Calculated properties

Calculations on Ba6PdAg (space group P-31c) with r2SCAN yield an atomic volume of 53.6 A^3/atom. With r2SCAN, we obtain for Cs3ScV2O8 (space group P-3m1) an atomic volume of 18.0 A^3/atom. Calculations on Ra2Pt3O8 (space group C2/m) with r2SCAN yield an atomic volume of 16.0 A^3/atom. Calculations on Ce3PS2 (space group Immm) with r2SCAN yield an atomic volume of 25.1 A^3/atom. With r2SCAN, we obtain for La4IrCu (space group P21/m) an atomic volume of 29.7 A^3/atom. Calculations on Sc2Pd2Al3 (space group C2/m) with r2SCAN yield an atomic volume of 17.4 A^3/atom. With r2SCAN, we obtain for NaAg7Cl12 (space group Im-3) an atomic volume of 23.5 A^3/atom. With r2SCAN, we obtain for Pt12In3Ge (space group P4/mmm) an atomic volume of 15.9 A^3/atom. Calculations on Ca4Th3PuN8 (space group R-3m) with r2SCAN yield an atomic volume of 16.4 A^3/atom. With r2SCAN, we obtain for Ca2LaAgS4 (space group P2/m) an atomic volume of 23.6 A^3/atom. With r2SCAN, we obtain for YScAu6 (space group Pmm2) an atomic volume of 18.9 A^3/atom. Calculations on AmCm4O10 (space group R-3m) with r2SCAN yield an atomic volume of 13.2 A^3/atom. Calculations on Li2TlPuCl8 (space group Cmmm) with r2SCAN+rVV10 yield an atomic volume of 24.8 A^3/atom. Calculations on Sr2Au4GaAl3 (space group P-4m2) with r2SCAN yield an atomic volume of 21.2 A^3/atom. With r2SCAN, we obtain for BaZn2GaSn (space group I4mm) an atomic volume of 23.8 A^3/atom. With r2SCAN, we obtain for YPd4P2 (space group Pnma) an atomic volume of 16.4 A^3/atom. Calculations on HfRhPt6 (space group P4/mmm) with r2SCAN yield an atomic volume of 15.6 A^3/atom. Calculations on Ti6Si2S (space group P-62m) with r2SCAN yield an atomic volume of 15.1 A^3/atom. Calculations on YZrCu (space group Cmcm) with r2SCAN yield an atomic volume of 21.9 A^3/atom. Calculations on BaPd3Si (space group Imma) with r2SCAN yield an atomic volume of 20.9 A^3/atom. With r2SCAN, we obtain for PbPdIrO6 (space group P-31c) an atomic volume of 13.5 A^3/atom. Calculations on Cs4HTeI (space group I4mm) with r2SCAN+rVV10 yield an atomic volume of 45.9 A^3/atom. Calculations on Na2Mn3O7 (space group P-1) with r2SCAN+U yield an atomic volume of 11.4 A^3/atom. When it is measured, the volume is 11.43 Å³/atom (diffraction). Calculations on CeU3Pu2N6 (space group C2/m) with r2SCAN yield an atomic volume of 15.2 A^3/atom.